With HSEsol, we obtain for trigonal Li5Te2I in P3m1 a theoretical minimum direct band gap of 3.78 eV, a density ρ of 3.47 g/cm³ and a formation energy with respect to competing phases of 24 meV per atom.
With DFT-HSE06, we obtain for orthorhombic VO(OH) in Pmn2_1 a theoretical minimum direct band gap of 2.50 eV.
Calculations on triclinic As4OS3·H2O in P1 with r2SCAN+D4 yield a theoretical minimum direct band gap of 2.51 eV.
With r2SCAN+U, we obtain for cubic Rb2CoF6 in Fm-3m a theoretical minimum direct band gap of 2.40 eV.
With DFT-r2SCAN, we obtain for tetragonal FeH2 in I4/mmm a theoretical minimum direct band gap of 0.60 eV.
With HSE06+D3, we obtain for BaGeOTeS in P212121 a theoretical minimum direct band gap of 3.01 eV, a density ρ of 5.07 g/cm³ and a formation energy with respect to competing phases of -3 meV per atom.
Calculations on monoclinic KBF4 in Cc with DFT-PBE yield a theoretical minimum direct band gap of 7.62 eV.
With DFT-HSE06, we obtain for rhombohedral ZnSnF6 in R-3 a theoretical minimum direct band gap of 6.36 eV.
With DFT-HSE06, we obtain for BaBeSi2O6 in P21 a theoretical minimum direct band gap of 7.29 eV.
With DFT-r2SCAN, we obtain for CsNiSn2O6 in C2/m a theoretical minimum direct band gap of 0.59 eV.
With DFT-HSE06, we obtain for LiMgN in P42/mmc a theoretical minimum direct band gap of 3.54 eV. In the lab, LiMgN (alloy, Fm-3m) shows a band gap of 3.2 eV (photoacoustic spectroscopy).
With r2SCAN+rVV10, we obtain for trigonal Li2MnTe2 in P-3m1 a theoretical minimum direct band gap of 1.97 eV.